Calculated properties

When RhPtAl2 (Pmmm) is calculated with DFT (LDA), the calculated band gap is 0.0 eV.
We ran MS-B86bl on MgHg2ZnTe4 (P-4m2) and found that its volume is 33 Å³ per atom.
We ran DFT-PBEsol on GaP (P42/mnm) (remark: without LO-TO splitting) and found that its highest zone-center phonon frequency is 395 cm⁻¹. Measurements on GaP (zinc blende, F-43m) find a highest zone-centre phonon of 367 cm⁻¹ (Raman spectroscopy).
We ran DFT-HSE06 on CsCuCdS2 (Cmme) and found that its calculated band gap is 3.1 eV.
When Ti2WCu6 (P6/mmm) is calculated with DFT-PBEsol (remark: without LO-TO splitting), the highest zone-center phonon frequency is 273 cm⁻¹.
When Ca3S2Se (P-3m1) (-1.2% biaxial strain parallel to (10-10)) is calculated with r2SCANh, the calculated band gap is 3.1 eV.
When SnP (C2/m) is calculated with optB88-vdW, the volume is 27 Å³ per atom.
We ran rSCAN on MoTa4NbC6 (P3m1) and found that its formation energy is -0.6 eV per atom.
When Mg2CdNi3Zn2 (Immm) (in the Mg2CdPd3Zn2 lattice) is calculated with DFT-HSE06 (remark: without LO-TO splitting), the highest zone-center phonon frequency is 249 cm⁻¹.
We ran DFT-PBEsol on PbBe2ZnSe4 (Pm) and found that its lowest optical phonon at the zone centre (negative if imaginary) is 34.60 cm⁻¹.
When CaLaZnNbO6 (P1) is calculated with MGGAC, the calculated band gap is 3.7 eV.
We ran N12 on InGaP2 (Cmmm) and found that its calculated smallest direct gap is 1.346 eV. Experiment gives Ga0.5In0.5P (alloy, F-43m) a band gap of 1.9 eV (298 K, direct, disordered, lattice-matched to GaAs, spectroscopic ellipsometry).